Calculations on CSi$_2$ (Imm2, #44) with DFT-LDA yield a volume per atom of 12.5 Å³ per atom.

With OFR2, we obtain for Ta2Si (I4/mcm) (-1.2% uniaxial strain along [100]) a DOS within ~0.2 eV of E$_F$ of 0.543 states/eV per atom, a strain energy E$_s$ of 1.823 meV per atom and an applied uniaxial stress (σ > 0 for tension) of -2.899 GPa.

Calculations on MoPt$_2$Ag (P4/mmm, #123) with SevenNet-l3i5 (machine-learned potential) yield a polycrystalline shear modulus in the Voigt-Reuss-Hill approximation of 50.71 GPa, a Hill-averaged Young's modulus of 139.0 GPa, an elastic stiffness coefficient c$_{11}$ of 302.6 GPa, an elastic stiffness coefficient c$_{12}$ of 96.95 GPa, an elastic stiffness coefficient c$_{13}$ of 137.4 GPa and an elastic stiffness coefficient c$_{33}$ of 259.5 GPa.

Calculations on Cs$_3$Ag$_2$Cl (P4/mmm, #123) with SCAN (remark: doubtful: it includes the strain energy of another functional's geometry) yield an E$_{form}$ of -0.69 eV/atom.

Calculations on hexagonal ZnTe (P6$_3$mc, #186) with r²SCAN yield an isotropic average of the lattice thermal conductivity tensor at 300 K of 15.78 W m-1 K-1, a lattice thermal conductivity κ$_⊥$ (normal to c) at 300 K of 15.96 W m-1 K-1, a phonon thermal conductivity along the c-axis at 300 K of 15.42 W m-1 K-1 and an average lattice thermal conductivity of the isotopically pure crystal at 300 K of 16.35 W m-1 K-1. As measured, ZnTe (F-43m) has a thermal conductivity of 18 W/(m K) (300 K) and a thermal conductivity of 0.18 W/(cm K) (300 K, lattice part).

With HSE, we obtain for La3Y2LuSb3Bi3 (Cm) a DOS within ~0.4 eV of E$_F$ of 0.105 states/eV per atom.

Calculations on FePb (Cmmm) with PET-OMat-S (machine-learned potential) yield a highest zone-center phonon frequency of the computed cell of 188.3 1/cm.

With HSEsol, we obtain for Fe$_3$Se (Cmcm, #63) a volume per atom of 14.0 Å³ per atom.

Calculations on InAlTe$_3$ (Cc, #9) with DFT-LDA yield an E$_{form}$ of -0.32 eV/atom.

With GFN1-xTB (tight binding), we obtain for ordered Sn$_{0.2}$Ge$_{0.8}$ (R3m, #160) a polycrystalline shear modulus in the Voigt-Reuss-Hill approximation of 25.85 GPa, a Hill-averaged Young's modulus of 68.50 GPa, an elastic stiffness coefficient c$_{11}$ of 98.26 GPa, an elastic stiffness coefficient c$_{12}$ of 49.24 GPa, an elastic stiffness coefficient c$_{13}$ of 44.42 GPa and an elastic stiffness coefficient c$_{33}$ of 114.7 GPa.

Calculations on Cu$_2$MoBr$_6$ (R$\bar{3}$, #148) (biaxially strained by +2.4% in the (0001) plane) with rVV10 yield a frequency of the lowest Γ-point optical mode (negative values denote imaginary frequencies) of 44.52 1/cm.

Calculations on TaRhCoZn (I$\bar{4}$m2, #119) (at p = 20 GPa) with r2SCAN+rVV10 yield a DOS within ~0.2 eV of E$_F$ of 0.316 states/eV per atom and a Fermi velocity averaged over the Fermi surface of 5.883 10⁵ m/s.

Calculations on AgSbSe (Pnma, #62) with GGA-PBEsol (remark: without LO-TO splitting) yield a top zone-centre optical mode of 221 1/cm.

With TASK, we obtain for RbBa$_2$TaO$_5$ (Immm, #71) (remark: doubtful) a hole conductivity effective mass (directional harmonic mean) of 3.219 mₑ.

With PET-OMat-S (machine-learned potential), we obtain for HfZrSi$_2$O$_8$ (I$\bar{4}$, #82) (biaxially strained by -1.2% in the (001) plane) a strain energy E$_s$ of 4.420 meV per atom and a mean in-plane stress σ$_∥$ (positive = tensile) of -6.016 GPa.

With r2SCAN+D3(BJ), we obtain for Hf2SnSSe5 (P3m1) (+2.4% uniaxial strain along [11-20], other dimensions held) a strain energy E$_s$ of 5.454 meV per atom and an applied uniaxial stress (σ > 0 for tension) of 2.814 GPa.

With GGA-PBEsol, we obtain for chalcopyrite AgInTe$_2$ an E$_{form}$ of -0.22 eV/atom. Measurements on it find a formation enthalpy of -123 kJ/mol, or -0.3187 eV/atom.

Calculations on Mo5RhAl2 (P-4m2) with GGA-PBEsol yield a volume per atom of 14.8 Å³ per atom.

Calculations on Mo$_4$SnPb$_3$O$_{16}$ (R3, #146) with HSE yield a volume per atom of 17.6 Å³ per atom.

Calculations on Ge$_2$SnS$_2$Se$_4$ (P3m1, #156) with rVV10 yield a polycrystalline shear modulus in the Voigt-Reuss-Hill approximation of 14.77 GPa, a Hill-averaged Young's modulus of 39.05 GPa, an elastic stiffness coefficient c$_{11}$ of 95.13 GPa, an elastic stiffness coefficient c$_{12}$ of 34.30 GPa, an elastic stiffness coefficient c$_{13}$ of 25.52 GPa and an elastic stiffness coefficient c$_{33}$ of 30.19 GPa.

Calculations on Ni$_2$Cu$_2$Al (I4/mmm, #139) (+2% (001) biaxial strain, out-of-plane dimension fixed) with GGA-PBEsol yield a DOS within ~0.2 eV of E$_F$ of 0.468 states/eV per atom, a strain energy E$_s$ of 10.03 meV per atom and a mean in-plane stress σ$_∥$ (positive = tensile) of 6.727 GPa.

With HSE, we obtain for AuScS2 (R-3m) an E$_{form}$ of -1.38 eV/atom.

Calculations on CsAcSeTe (R3m, #160) ([0001] axis strained uniaxially by -1.6%) with DSH yield a calculated band gap of 3.38 eV.

With MACE-MPA-0 (machine-learned potential), we obtain for K$_2$SnGeTe$_4$ (Fmm2, #42) an E$_{form}$ of -0.46 eV/atom.

With mBJ, we obtain for In2S3 (R-3c) (-3% biaxial strain in the (11-20) plane) a calculated band gap of 1.93 eV. As measured, unstrained In2S3 (I41/amd) has a band gap of 2.1 eV.

With PET-OMAD-S (machine-learned potential), we obtain for In$_4$AlPAs$_4$ (Imm2, #44) ([100] axis strained uniaxially by +3%) a strain energy E$_s$ of 5.326 meV per atom and an applied uniaxial stress (σ > 0 for tension) of 2.114 GPa.

With r²SCAN, we obtain for Hg$_7$S$_2$Se$_2$Te$_3$ (R3m, #160) an a-axis length of 4.441 Å, a lattice constant c of 76.22 Å, a calculated density of 7.686 g/cc and an average nearest-neighbor distance of 2.672 Å.

Calculations on Cs$_2$PbSeSO$_8$ (R3m, #160) with r²SCAN (remark: doubtful: two programs disagree under PBEsol) yield a lattice constant c of 23.24 Å.

Calculations on BeZn3S4 (I-42m) with PBEsol+D3 yield a conduction-band effective mass of 0.21 mₑ.

With GGA-PBEsol, we obtain for NaInTiF$_6$ (P312, #149) a bulk modulus K of 23 GPa.

With r²SCAN, we obtain for AgZnSn (F$\bar{4}$3m, #216) an E$_{form}$ of 0.11 eV/atom.

Calculations on InYAl (P6$_3$/mmc, #194) with DFT-LDA yield a volume per atom of 21.6 Å³ per atom.